{"formula": "Sn₄Ge₇Si", "sg": "P3m1", "case": "-0.8% biaxial strain in the (0001) plane", "xc": "DFT-LDA", "density of electronic states g(E) within roughly 0.4 eV on either side of the Fermi level [states/eV per atom]": 0.149, "mean in-plane stress σ∥ (positive = tensile) [GPa]": -1.119}
{"formula": "Ti₃Ta₃Al₂C₄", "sg": "P3m1", "case": "-0.5% biaxial strain in the (10-10) plane", "xc": "DFT (PBEsol)", "density of electronic states g(E) within roughly 0.4 eV on either side of the Fermi level [states/eV per atom]": 0.302, "energy relative to the unstrained structure [meV/atom]": 0.790, "mean in-plane stress σ∥ (positive = tensile) [GPa]": -2.201}
{"formula": "Pd₅NiTe₆", "sg": "P3̄m1", "xc": "WC", "density of electronic states g(E) within roughly 0.4 eV on either side of the Fermi level [states/eV per atom]": 0.579}
{"formula": "Ir5Ni3Ge4", "sg": "Pmm2", "xc": "DFT (PBEsol)", "density of electronic states g(E) within roughly 0.4 eV on either side of the Fermi level [states/eV per atom]": 0.580}
{"formula": "SnGe₃", "sg": "Cm", "case": "+4.5% shear strain between [001] and [100]", "xc": "DFT (PBEsol)", "density of electronic states g(E) within roughly 0.4 eV on either side of the Fermi level [states/eV per atom]": 0.112, "energy relative to the unstrained structure [meV/atom]": 4.939, "τ_shear [GPa]": 1.357}
{"formula": "RuNi3Si8", "sg": "P4/mmm", "xc": "DFT-LDA", "remark": "doubtful", "density of electronic states g(E) within roughly 0.4 eV on either side of the Fermi level [states/eV per atom]": 0.251}
{"formula": "Ta4BC", "sg": "P4/mcc", "xc": "revPBE", "density of electronic states g(E) within roughly 0.4 eV on either side of the Fermi level [states/eV per atom]": 0.433}
{"formula": "Al2B4N5P", "sg": "P3m1", "xc": "PBE+D3(BJ)", "density of electronic states g(E) within roughly 0.4 eV on either side of the Fermi level [states/eV per atom]": 0.172}
{"formula": "WTiV₂S₈", "sg": "C2/m", "xc": "DFT (PBE)", "density of electronic states g(E) within roughly 0.4 eV on either side of the Fermi level [states/eV per atom]": 0.688, "spin polarization near the Fermi level [%]": 15.46, "maximum atom-resolved spin moment [Bohr magnetons]": 0.482}
{"formula": "potassium cobalt trifluoride (KCoF₃)", "sg": "P4/mmm", "case": "at 1.5 GPa", "measured": "KCoF3 (P4/mmm) at ambient pressure: ordered moment = 3.33 μB (powder, for Co, neutron diffraction)", "xc": "DFT-LDA", "density of electronic states g(E) within roughly 0.4 eV on either side of the Fermi level [states/eV per atom]": 0.715, "maximum atom-resolved spin moment [Bohr magnetons]": 2.567}
{"formula": "TiZrTaNbS₈", "sg": "P2/m", "case": "on the lattice of HfZrTaNbS8", "xc": "DFT (PBEsol)", "remark": "doubtful", "density of electronic states g(E) within roughly 0.4 eV on either side of the Fermi level [states/eV per atom]": 0.424}
{"formula": "Pt₂AlO₄", "sg": "Fd3̄m", "xc": "DFT (PBE)", "remark": "doubtful", "density of electronic states g(E) within roughly 0.4 eV on either side of the Fermi level [states/eV per atom]": 0.995}
{"formula": "NbSiC₂", "sg": "P6₃mc", "xc": "WC", "density of electronic states g(E) within roughly 0.4 eV on either side of the Fermi level [states/eV per atom]": 0.405}
{"formula": "tin (Sn)", "sg": "P4/nmm", "case": "+2% uniaxial strain along [001]", "xc": "DFT-LDA", "remark": "doubtful: it relaxed to a cell whose proportions differ from the given one's by over 8%", "density of electronic states g(E) within roughly 0.4 eV on either side of the Fermi level [states/eV per atom]": 0.560, "energy relative to the unstrained structure [meV/atom]": -2.261, "uniaxial stress (tension positive) [GPa]": 2.271}
{"formula": "Ag5In3Sb4", "sg": "Pmm2", "case": "-1.6% biaxial strain in the (001) plane", "xc": "DFT (PBEsol)", "density of electronic states g(E) within roughly 0.4 eV on either side of the Fermi level [states/eV per atom]": 0.383, "energy relative to the unstrained structure [meV/atom]": 3.023, "mean in-plane stress σ∥ (positive = tensile) [GPa]": -1.207}
{"formula": "Ta₂MoReS₈", "sg": "Cm", "xc": "DFT-LDA", "remark": "doubtful", "density of electronic states g(E) within roughly 0.4 eV on either side of the Fermi level [states/eV per atom]": 0.243}
{"formula": "VNbO4", "sg": "Pmmm", "case": "no spin", "xc": "DFT (PBE)", "density of electronic states g(E) within roughly 0.4 eV on either side of the Fermi level [states/eV per atom]": 0.787, "energy relative to the ferromagnetically initialized configuration [meV per V atom]": 272.9}
{"formula": "RuVO₄", "sg": "P2₁/c", "case": "on the lattice of RuNbO4", "xc": "DFT (PBEsol)", "density of electronic states g(E) within roughly 0.4 eV on either side of the Fermi level [states/eV per atom]": 0.866, "spin polarization near the Fermi level [%]": 13.09, "maximum atom-resolved spin moment [Bohr magnetons]": 0.800}
{"formula": "RuCo₃Si₈", "sg": "Cmmm", "xc": "DFT (PBE)", "density of electronic states g(E) within roughly 0.4 eV on either side of the Fermi level [states/eV per atom]": 0.402}
{"formula": "RuCo₂Ni₂Si₁₀", "sg": "I4mm", "case": "at 8 GPa", "xc": "DFT (PBE)", "density of electronic states g(E) within roughly 0.4 eV on either side of the Fermi level [states/eV per atom]": 0.268}
{"formula": "Pb₃CdSn₂S₆", "sg": "Cmmm", "xc": "r2SCAN meta-GGA", "remark": "doubtful: the average over energy may be far from the value at the Fermi level itself, and can even change the other way", "density of electronic states g(E) within roughly 0.4 eV on either side of the Fermi level [states/eV per atom]": 0.026}
{"formula": "NbSi₅C₃Ge₃", "sg": "P3m1", "case": "+1.2% biaxial strain in the (0001) plane", "xc": "GFN1-xTB (tight binding)", "density of electronic states g(E) within roughly 0.4 eV on either side of the Fermi level [states/eV per atom]": 0.528, "energy relative to the unstrained structure [meV/atom]": 2.096, "mean in-plane stress σ∥ (positive = tensile) [GPa]": 1.712}
{"formula": "La₂IrIn₈", "sg": "P4/mmm", "case": "+3.6% biaxial strain in the (001) plane, other dimensions held", "xc": "optB88-vdW", "density of electronic states g(E) within roughly 0.4 eV on either side of the Fermi level [states/eV per atom]": 0.499, "energy relative to the unstrained structure [meV/atom]": 27.91, "mean in-plane stress σ∥ (positive = tensile) [GPa]": 4.294}
{"formula": "paramelaconite (Cu₄O₃)", "case": "-4.5% biaxial strain in the (001) plane", "measured": "Cu4O3 (I41/amd): ordered moment = 0.46 μB (for Cu, on Cu²⁺, the only magnetic site, by neutron diffraction, on a natural single crystal)", "xc": "r2SCAN meta-GGA", "density of electronic states g(E) within roughly 0.4 eV on either side of the Fermi level [states/eV per atom]": 0.227, "spin polarization near the Fermi level [%]": -11.47, "maximum atom-resolved spin moment [Bohr magnetons]": 0.571}
{"formula": "Cu₃In₅Sn₃Sb", "sg": "Amm2", "xc": "revPBE+D3(BJ)", "density of electronic states g(E) within roughly 0.4 eV on either side of the Fermi level [states/eV per atom]": 0.403}
{"formula": "Hf₂TiNb₄N₇", "sg": "Imm2", "case": "+3.38% shear strain between [100] and [001]", "xc": "MS2", "density of electronic states g(E) within roughly 0.4 eV on either side of the Fermi level [states/eV per atom]": 0.400}
{"formula": "Ni₃GeSi₂", "sg": "P2₁/m", "xc": "DFT (PBEsol)", "density of electronic states g(E) within roughly 0.4 eV on either side of the Fermi level [states/eV per atom]": 0.306}
{"formula": "MnVO4", "sg": "Cmcm", "xc": "BLYP", "density of electronic states g(E) within roughly 0.4 eV on either side of the Fermi level [states/eV per atom]": 0.422, "spin polarization near the Fermi level [%]": -68.40, "maximum atom-resolved spin moment [Bohr magnetons]": 1.992}
{"formula": "ZrMoO₄", "sg": "P2₁", "case": "+4.5% uniaxial strain along [001]", "xc": "DFT (PBE)", "density of electronic states g(E) within roughly 0.4 eV on either side of the Fermi level [states/eV per atom]": 0.349}
{"formula": "HfWO₂", "sg": "P6̄", "xc": "DFT-LDA", "density of electronic states g(E) within roughly 0.4 eV on either side of the Fermi level [states/eV per atom]": 0.572}
{"formula": "W₂Mo₂Se₃Te₅", "sg": "Pm", "case": "+1.5% uniaxial strain along [010], other dimensions held", "xc": "r2SCAN+rVV10", "density of electronic states g(E) within roughly 0.4 eV on either side of the Fermi level [states/eV per atom]": 0.269, "energy relative to the unstrained structure [meV/atom]": 2.251, "uniaxial stress (tension positive) [GPa]": 1.915}
{"formula": "Co₂GeSi", "sg": "P2₁", "case": "-1.5% uniaxial strain along [001]", "xc": "rSCAN", "density of electronic states g(E) within roughly 0.4 eV on either side of the Fermi level [states/eV per atom]": 0.408}